Simulation summary

We ran DFT-r2SCAN on Ta2MoC3 [C2/m] (-0.75% uniaxial strain along [001]) and found that its a is 13.68 Å, its length of lattice vector b is 3.151 Å, its cell length c is 6.216 Å, its ρ_calc is 12.56 g/cc, its average nearest-neighbor distance is 2.200 Å and its min. Ta–1NN distance is 2.187 Å.

We ran DFT-PBEsol on Ga7AlP8 [P3m1] (-1% biaxial strain in the (0001) plane) and found that its a is 3.797 Å, its cell length c is 25.38 Å, its ρ_calc is 3.999 g/cc, its average nearest-neighbor distance is 2.338 Å, its min. P–1NN distance is 2.337 Å and its longest center-to-vertex distance in the P coordination polyhedron is 2.372 Å.

We ran DFT-PBEsol on Ge3Si3N8 [Pm] (uniaxial strain ε = -2.25% along [010]) and found that its a is 7.853 Å, its length of lattice vector b is 2.925 Å, its cell length c is 7.875 Å, its ρ_calc is 4.378 g/cc, its average nearest-neighbor distance is 1.755 Å and its min. Si–1NN distance is 1.723 Å.

When CSi7 [Amm2] ((100) in-plane biaxial strain of +1.2%) is calculated with DFT-r2SCAN, the a is 3.624 Å, the length of lattice vector b is 7.445 Å, the cell length c is 10.52 Å, the ρ_calc is 2.442 g/cc, the average nearest-neighbor distance is 2.157 Å and the min. C–1NN distance is 2.016 Å.

We ran PBE+D3(BJ) on InBN2 [R3] and found that its a is 5.127 Å, its cell length c is 19.64 Å, its ρ_calc is 5.137 g/cc and its average nearest-neighbor distance is 1.635 Å.

We ran DFT-PBEsol on the strontium hafnium titanium oxide Sr2HfTiO6 [P4/mmm] (uniaxial strain ε = -1.2% along [001]) and found that its a is 5.654 Å, its cell length c is 3.970 Å, its ρ_calc is 6.511 g/cc, its average nearest-neighbor distance is 2.132 Å, its min. O–1NN distance is 1.946 Å and its longest center-to-vertex distance in the O coordination polyhedron is 2.051 Å.

We ran DFT-r2SCAN on Na2GeO3 [Cmc21] (at 10 GPa) and found that its a is 10.64 Å, its length of lattice vector b is 5.946 Å, its cell length c is 4.586 Å, its ρ_calc is 3.814 g/cc, its average nearest-neighbor distance is 1.875 Å and its min. Ge–1NN distance is 1.706 Å. In the lab, Na2GeO3 (Cmc21) shows a = 10.85, b = 6.21, c = 4.91 Å (diffraction, on the paper's own axes). In the lab, Na2GeO3 (orthorhombic, Cmc21) at ambient pressure shows a density of 3.31 g/cm³.

We ran DFT-PBE on the hafnium tantalum niobium nitride HfTa2Nb4N7 [Cm] ((001) in-plane biaxial strain of +0.5%) and found that its a is 10.42 Å, its length of lattice vector b is 3.119 Å, its cell length c is 9.547 Å, its ρ_calc is 10.87 g/cc, its average nearest-neighbor distance is 2.188 Å and its min. Ta–1NN distance is 2.117 Å.

When Ni3CuAl4 [R-3m] (-1% biaxial strain in the (0001) plane) is calculated with DFT-PBEsol, the a is 4.036 Å, the cell length c is 20.09 Å, the ρ_calc is 6.111 g/cc, the average nearest-neighbor distance is 2.466 Å, the min. Cu–1NN distance is 2.489 Å and the longest center-to-vertex distance in the Cu coordination polyhedron is 2.546 Å.

We ran DFT-PBEsol on SrCaPI [Pmm2] and found that its a is 4.674 Å, its length of lattice vector b is 4.772 Å, its cell length c is 7.401 Å, its ρ_calc is 2.873 g/cc and its average nearest-neighbor distance is 2.860 Å.

We ran DFT-PBEsol on Ga [Cmce] (-2% uniaxial strain along [010]) and found that its a is 4.583 Å, its length of lattice vector b is 7.480 Å, its cell length c is 4.498 Å, its ρ_calc is 6.007 g/cc, its average nearest-neighbor distance is 2.479 Å and its min. Ga–1NN distance is 2.479 Å. As measured, Ga (Cmce) has a = 4.523, b = 7.661, c = 4.524 Å (diffraction, on the paper's own axes). As measured, unstrained Ga (orthorhombic, Cmce) has a density of 5.904 g/cm³.

We ran DFT-r2SCAN on GeSi2O6 [C222] (+1% uniaxial strain along [001]) and found that its a is 5.101 Å, its length of lattice vector b is 8.980 Å, its cell length c is 5.714 Å, its ρ_calc is 2.852 g/cc, its average nearest-neighbor distance is 1.623 Å and its min. Ge–1NN distance is 1.728 Å.

When the cesium sodium bismuth iodide Cs2NaBiI6 [I4/mmm] is calculated with DFT-r2SCAN, the a is 8.757 Å, the cell length c is 12.34 Å, the ρ_calc is 4.419 g/cc and the average nearest-neighbor distance is 3.330 Å.

We ran DFT-PBE on a 2D sheet of Sb4S3Se3 and found that its a is 3.943 Å, its length of lattice vector b is 9.594 Å, its average nearest-neighbor distance is 2.594 Å and its thickness t measured between outermost atomic centres is 6.652 Å.

We ran DFT-PBEsol on SiGe [P-3m1] (-1.2% biaxial strain in the (0001) plane) and found that its a is 3.869 Å, its cell length c is 12.97 Å, its ρ_calc is 3.979 g/cc, its average nearest-neighbor distance is 2.379 Å, its min. Ge–1NN distance is 2.382 Å and its longest center-to-vertex distance in the Ge coordination polyhedron is 2.459 Å.

When the bismuth oxide BiO2 [P4_2/mnm] (external pressure of 8 GPa) is calculated with DFT-r2SCAN, the a is 4.998 Å, the cell length c is 3.512 Å, the ρ_calc is 9.121 g/cc, the average nearest-neighbor distance is 2.175 Å, the min. Bi–1NN distance is 2.175 Å and the longest center-to-vertex distance in the Bi coordination polyhedron is 2.220 Å.